Calculated properties

## Ta2NbN3, thin (10-10)-oriented layer, ≈14-Å-thick layer, indices in the ordered crystal's lattice basis
RPBE results
electron work function: 4.3 eV

## PtAs2 (P-3m1, trigonal), (11-20) facet, slab thickness = 9.0 Å
PW91 results
electron work function: 4.8 eV

## CaMnSi (P4/nmm, tetragonal), (100) facet, slab thickness = 5.9 Å
DFT-PBE results
electron work function: 3.2 eV

## CaF2-type CoSi2, (111) facet, slab thickness = 9.2 Å
DFT (LDA) results
electron work function: 5.3 eV
expt.: CoSi2 (Fm-3m): work function = 4.4 eV (approximate mid-value of reported values)

## NaHg2 (P6/mmm, hexagonal), (10-10) facet, slab thickness = 17.9 Å
DFT-r2SCAN results
electron work function: 3.8 eV

## alpha-Ga, (001) facet, slab thickness = 4.6 Å
DFT-PBE results
electron work function: 4.3 eV
expt.: Ga (Cmce): work function = 4.2 eV (metallic)

## Mo3ReS5Te3 (Cm, monoclinic), two-dimensional crystal, number of layers: 1
rev-vdW-DF2 results
remark: doubtful
electron work function: 4.9 eV

## fcc Li, (110) facet, slab thickness = 7.6 Å
DFT-r2SCAN results
electron work function: 3.0 eV
expt.: Li (bcc, Im-3m): work function = 2.93 eV (298 K)

## FePd (R-3m), (11-20) surface, 5.4 Å film
DFT-PBE results
electron work function: 4.4 eV

## Au (Fm-3m), (001) surface, 22.4 Å film
DFT-r2SCAN results
electron work function: 5.1 eV
expt.: work function = 5.47 eV (fcc, single crystal, (001) face)

## CrTaO4 (Cmmm), (010) surface, 13.1 Å film
DFT-PBEsol results
electron work function: 5.2 eV

## WSiGe (Cmmm, orthorhombic), (010) facet, slab thickness = 4.0 Å
DFT-PBE results
electron work function: 4.5 eV

## SbNbN2Cl2 (R3m, rhombohedral), two-dimensional crystal, 2-layer
DFT-PBE results
remark: doubtful
electron work function: 6.3 eV

## ZrTaC2 (R-3m, rhombohedral), (11-20) facet, slab thickness = 4.8 Å
DFT-PBE results
electron work function: 3.8 eV

## BaMgGe, thin (100)-oriented layer, thickness ~12 Å, In replacing the outermost Mg atoms
DFT-PBEsol results
electron work function: 3.3 eV

## TaNbCN (R3m), (11-20) surface, 4.7 Å film
DFT-PBEsol results
electron work function: 4.2 eV

## Au3Bi (Pmmn), (001) surface, 12.3 Å film
DFT-PBE results
electron work function: 4.1 eV

## PdSe2 (Pa-3, cubic), (010) facet, slab thickness = 12.7 Å
DFT-PBEsol results
electron work function: 4.9 eV
expt.: PdSe2 (puckered pentagonal layered, Pbca): work function = 4.88 eV (film, 20 layers, Kelvin probe force microscopy)

## CoCuSi2, thin (010)-oriented layer, ca. 11 Å thick, in the ordered crystal's own setting, outermost Cu sites occupied by Li
DFT-PBEsol results
electron work function: 2.5 eV

## Ta2CAl (R-3m, rhombohedral), (11-20) facet, slab thickness = 9.2 Å
MS2 results
electron work function: 3.8 eV

## ZrNbN2 (P-6m2, hexagonal), (11-20) facet, slab thickness = 7.7 Å
DFT-PBE results
electron work function: 3.8 eV

## orthorhombic PtSi, (100) facet, slab thickness = 11.2 Å
DFT-PBEsol results
electron work function: 5.1 eV
expt.: PtSi (Pnma): work function = 4.97 eV

## Mg3Cd, (10-11) film, about 7 Å thick, with Ag for the outermost Cd
DFT-PBEsol results
electron work function: 3.8 eV

## CoPd, thin (100)-oriented layer, ≈8-Å-thick layer, film plane {110} in the underlying cubic frame, outermost Pd exchanged for Ni
DFT-PBEsol results
electron work function: 4.5 eV

## Li5In4 (P-3m1, trigonal), (10-10) facet, slab thickness = 8.2 Å
DFT (LDA) results
remark: doubtful: the cells may differ in a second way, such as a distortion that only some of them made, so their differences needn't come from the stated change
electron work function: 3.2 eV

## anti-NiAs-type NbN, (10-10) facet, slab thickness = 7.8 Å
rev-vdW-DF2 results
electron work function: 3.9 eV
expt.: NbN (phase not stated): work function = 3.92 eV

## L21 VMn2Si, (110) facet, slab thickness = 7.9 Å
DFT-PBEsol results
remark: doubtful
electron work function: 4.8 eV

## marcasite RuP2, (100) facet, slab thickness = 10.2 Å
PBE+D2 results
electron work function: 4.9 eV

## Ru, thin (0001)-oriented layer, roughly 9 angstroms thick
DFT-PBE results
electron work function: 5.0 eV

## VPBr (P63mc, hexagonal), two-dimensional crystal, 3-layer
PBE+D3(BJ) results
remark: doubtful
electron work function: 4.1 eV

## L12 Pd3Sn, (111) facet, slab thickness = 13.8 Å
DFT-PBEsol results
electron work function: 4.9 eV

## GeP, neutral antisite germanium on the phosphorus sublattice (site 3 of 3) in a sheet, calculated in a cell of 36 atoms
DFT-PBEsol results
electron work function: 5.5 eV